Simulation summary

According to DFT (PBE), Mo$_{3}$C$_{2}$P (R32) has a calculated electronic band gap of 0.00 eV. At the DFT (PBEsol) level, calcium cyanamide (R-3m) shows a volume of 14.3 Å^3/atom. When it is measured, the volume is 14.54 Å³/atom (diffraction).